Computed values

Compound; Symmetry; Case; Method; Remark; Result; expt.
K4P3Cl3; Cm, No. 8; -; PBE; -; ΔEf -1.03 eV per atom; -
Hg2SSe; R3m; -; PBE+D3; doubtful; "Voigt–Reuss–Hill shear modulus 7.91 GPa; E_VRH 22.67 GPa; c11 72.35 GPa; c33 82.27 GPa; c44 6.67 GPa; speed of sound (shear waves, polycrystal) 1.016 km s⁻¹"; -
dhcp gold; -; -1.5% strain applied along the [0001] axis; PBEsol; -; "⟨vF⟩ 12.86 10⁵ m/s; strain-induced change in total energy 0.839 meV atom⁻¹; uniaxial stress σ (positive in tension) -0.994 GPa"; -
TiGePTe2; -; sheet; PET-OMat-S (machine-learned potential); -; lowest Γ-point phonon frequency excluding acoustic modes (imaginary reported as negative) 10.24 cm-1; -
ordered SnSe1.25S0.75; P3m1, No. 156; -; optB88-vdW; -; conduction-band effective mass 0.30 m_0; -
Ba2ZrTiO6; P4mm, No. 99; +2% [100] uniaxial strain, lateral dimensions fixed; rigid-ion Morse (force field); -; lowest Γ-point phonon frequency excluding acoustic modes (imaginary reported as negative) 101.7 cm-1; -
Cd2PF; R-3m, No. 166; -; PBEsol; -; "mean density of states in a window of roughly ±0.2 eV centred on EF 0.195 states/eV per atom; ⟨vF⟩ 4.678 10⁵ m/s"; -
Sr3FeIr2O9; Cmcm, No. 63; -; r2SCAN; -; magnetic moment 0.00 μB/atom; -
ordered Al0.25Ga0.75P; P-43m, No. 215; under biaxial strain of -2.4% in the (001) plane; PBEsol; doubtful; static dielectric constant κ 11.9; -
GaAl3As3Sb; Imm2, No. 44; -; PET-OMat-S (machine-learned potential); -; "Voigt–Reuss–Hill shear modulus 35.80 GPa; E_VRH 89.27 GPa; maximum zone-centre vibrational frequency of the computational cell 355.1 cm-1; E − E(R3m ordering) 1.852 meV atom⁻¹; ν (Hill average) 0.247; calculated Vickers hardness (empirical relation) 5.407 GPa"; -
Ca2NiAlO5; Ima2, No. 46; -; PBE+U; -; ΔEf -2.74 eV per atom; -
yttrium hexaboride; Pm-3m, No. 221; -; SevenNet-l3i5 (machine-learned potential); without LO-TO splitting; highest Γ-point phonon frequency 1360 cm-1; -
Ge2SiN4; P21/m; -; LDA; -; harmonic mean of the directional hole effective masses 1.447 m_0; -
ZrGe3O8; C222, No. 21; under biaxial strain of +1% in the (001) plane; PBE; -; cell volume per atom 11.9 Å3/atom; -
Ti5C2N3; I4/mmm, No. 139; under biaxial strain of -1% in the (110) plane; optB86b-vdW; -; mean density of states in a window of roughly ±0.2 eV centred on EF 0.332 states/eV per atom; -
SnGeSi4; C222, No. 21; -; LDA; doubtful: it includes the strain energy of another functional's geometry; E − E(Imm2 ordering) -0.366 meV atom⁻¹; -
ZrNb3Mo2N6; P3m1, No. 156; -; PET-OMAD-S (machine-learned potential); -; c44 216.9 GPa; -
ordered GaTe0.5S0.5; Ima2, No. 46; -; PBEsol; -; cell volume per atom 23.4 Å3/atom; -
wurtzite GaP; P63mc; -; GW (G0W0@PBE); -; calculated band gap Eg 2.12 eV; GaP (P63mc): band gap = 2.19 eV (nanostructure, film, 10 K, photoluminescence excitation)
ordered Sn0.5Ge0.5S; R3m, No. 160; -; PBE; without LO-TO splitting; highest Γ-point phonon frequency 240 cm-1; -
ilmenite-type magnesium metagermanate; R-3, No. 148; -; PBE; doubtful: it includes the strain energy of another functional's geometry; total energy with respect to the C2/c structure -27.65 meV atom⁻¹; -
CrMoCN; R3m, No. 160; -; PBE; -; magnetic moment 0.31 μB/atom; -
HfV3O8; Immm, No. 71; -; PET-OMat-S (machine-learned potential); -; "Voigt–Reuss–Hill shear modulus 105.3 GPa; E_VRH 272.0 GPa; ν (Hill average) 0.291; polycrystalline longitudinal sound velocity 7.842 km s⁻¹; speed of sound (shear waves, polycrystal) 4.254 km s⁻¹; Debye temperature from elastic wave velocities 637.0 K"; -
RuIr2NbO8; Cmm2, No. 35; +0.8% strain applied along the [001] axis; PBE; -; "mean density of states in a window of roughly ±0.4 eV centred on EF 0.427 states/eV per atom; spin polarization near the Fermi level -3.19 %; highest spin moment of any atom 0.364 Bohr magnetons; strain-induced change in total energy 0.548 meV atom⁻¹; uniaxial stress σ (positive in tension) 2.135 GPa"; -
Sr2FeI6; Fm-3m, No. 225; 2 GPa; PBE; -; calculated band gap Eg 0.60 eV; -
ordered Ga2Se0.5S2.5; -; 2D sheet, using the Sc4SeS5 cell parameters; PBEsol0; -; calculated band gap Eg 3.72 eV; -
VFe2Al; Fm-3m, No. 225; -; PBE; -; lowest Γ-point phonon frequency excluding acoustic modes (imaginary reported as negative) 231.5 cm-1; -
MoSeTe; -; 2D sheet; PBE; doubtful; electron affinity χ 3.52 eV; -
barium dicarbide; R-3m, No. 166; -; r2SCAN; -; cell volume per atom 19.6 Å3/atom; -
MgCdHF3; Cmcm; -; PBEsol; -; "a-axis length 6.932 Å; lattice parameter b 6.487 Å; cell length c 6.668 Å; density 4.314 g/cm³; mean NN distance 1.898 Å; minimum distance from H to its nearest neighbors 1.781 Å"; -
Tm3MnRu; P63/m, No. 176; -; PBE; -; cell volume per atom 24.2 Å3/atom; -
WRuS4; P21/c, No. 14; 5 GPa; HSE06; -; calculated band gap Eg 0.00 eV; -